First-principles data

Within HSE06@PBE, a free-standing 2D crystal of ordered In0.5Ga0.5Se (space group R3m, No. 160) (1-layer) (remark: doubtful) is found to have an electron affinity (EA) of 3.97 eV.
Within PBE+D3, a free-standing 2D crystal of BiSbTe3 (space group R3m, No. 160) (N = 3 layers) is found to have an electron affinity (EA) of 4.41 eV.
Within r2SCAN, a (100) slab of Al4N3F3 (space group C2, No. 5) (d_slab = 16.4 Å) is found to have an electron affinity (EA) of 2.82 eV.
Within PBEsol, the (10-10) surface of hexagonal InGaO3 (space group P63/mmc) (8.6 Å film) is found to have an electron affinity (EA) of 4.98 eV.
A free-standing 2D crystal of 1T-HfS2 (space group P-3m1, No. 164) (N = 2 layers) was studied in r2SCAN, where its electron affinity (EA) equals 5.17 eV.
Within HSE06@PBE, the (11-20) surface of Mg2ZnSTe2 (space group P3m1) (6.5 Å film) is found to have an electron affinity (EA) of 3.35 eV.
A (110) slab of ordered Ge0.5Si0.5O2 (space group C2221, No. 20) (d_slab = 5.1 Å) was studied in PBE, where its electron affinity (EA) equals 4.33 eV.
Within optB88-vdW, a sheet of HfZr3S8 (space group P-3m1) (2 layers) is found to have an electron affinity (EA) of 5.44 eV.
Within LDA, a sheet of InGaSSe (remark: doubtful) is found to have an electron affinity (EA) of 4.05 eV.
Within LDA, a (010) slab of V2Mn2O7 (space group C2/m, No. 12) (d_slab = 8.5 Å) is found to have an electron affinity (EA) of 4.93 eV. Measurements on V2Mn2O7 (phase not stated) find an electron affinity of 3.9 eV (film, n-type, undoped, UPS and optical gap).
A (100) slab of ordered Sn0.5Si0.5O2 (space group Pmn21, No. 31) (d_slab = 5.9 Å) was studied in PBEsol, where its electron affinity (EA) equals 6.15 eV.
Within PBEsol, a (010) slab of ordered GeS0.5Te0.5 (space group Cm, No. 8) (d_slab = 9.9 Å) is found to have an electron affinity (EA) of 4.17 eV.
The (11-20) surface of InGaPSb (space group R3m) (8.5 Å film) was studied in HSE06+D3(BJ), where its electron affinity (EA) equals 3.66 eV.
The (100) surface of Al3N2P (space group Imm2) (10.0 Å film) was studied in LAK, where its electron affinity (EA) equals 3.33 eV.
A (11-20) slab of AlGa2PSb2 (space group P3m1, No. 156) (d_slab = 4.2 Å) was studied in PBEsol, where its electron affinity (EA) equals 3.81 eV.
Within PBE, a sheet of GeBi2Te4 (under +1% of biaxial strain in its plane) is found to have an electron affinity (EA) of 3.62 eV.
Within HSE06@PBE, a (0001) slab of rhombohedral In2O3 (d_slab = 7.3 Å) is found to have an electron affinity (EA) of 4.90 eV. In experiments on In2O3 (Ia-3), the electron affinity is 4.5 eV.
Within HSE06@PBE, a free-standing 2D crystal of ordered InTe0.5Se0.5 (space group R3m, No. 160) (1-layer) (remark: doubtful) is found to have an electron affinity (EA) of 3.87 eV.
Within HSE06, the (11-20) surface of Pb2SnSe3 (space group P-3m1) (4.3 Å film) is found to have an electron affinity (EA) of 3.17 eV.
Within PBE, a neutral tellurium antisite on the tungsten site (Te_W) in a sheet of WTe2 (cell size N_atoms = 36) is found to have an electron affinity (EA) of 4.36 eV.
Within PBE, a (0001) slab of epsilon-In2S3 (d_slab = 8.9 Å) is found to have an electron affinity (EA) of 5.06 eV.
The (10-10) surface of wurtzite MgTe (space group P63mc) (4.0 Å film) was studied in PBE, where its electron affinity (EA) equals 2.97 eV.
Within rev-vdW-DF2, a (110) slab of zinc-blende Sn0.5Ge0.5 (hydrogen-terminated film, 4.4 Å thick) is found to have an electron affinity (EA) of 3.75 eV.
A (100) slab of CdMg5O6 (space group C2/m, No. 12) (d_slab = 9.2 Å) was studied in r2SCAN, where its electron affinity (EA) equals 3.11 eV.
A (110) slab of GaP (d_slab = 3.9 Å) was studied in LDA, where its electron affinity (EA) equals 3.98 eV. Measurements on it find an electron affinity of 3.45 eV (single crystal, (110) face, cleaved surface, approximate preliminary value, photoemission).
A free-standing 2D crystal of Ga5AlSe3S3 was studied in LDA (remark: doubtful), where its electron affinity (EA) equals 3.82 eV.
The (11-20) surface of GaAlPSb (space group P3m1) (12.3 Å film) was studied in SCAN, where its electron affinity (EA) equals 3.98 eV.
Within PBE+D3, a (101) slab of AlKTe2 (space group I4/mcm, No. 140) (d_slab = 10.7 Å) is found to have an electron affinity (EA) of 2.84 eV.
A free-standing 2D crystal of ZrHf2S6 (space group C2/m, No. 12) (1-layer) was studied in SCAN, where its electron affinity (EA) equals 5.23 eV.
Within PBE, a (11-20) slab of SnPbSSe (space group R3m, No. 160) (d_slab = 8.5 Å) is found to have an electron affinity (EA) of 3.48 eV.
The (001) surface of ZrTiO4 (space group P2/c) (5.1 Å film) was studied in PBEsol, where its electron affinity (EA) equals 3.34 eV.
A (10-10) slab of ZnTe (space group P63mc, No. 186) (d_slab = 11.1 Å) was studied in HSE06@PBE, where its electron affinity (EA) equals 3.40 eV. As measured, ZnTe (F-43m) has an electron affinity of 3.53 eV.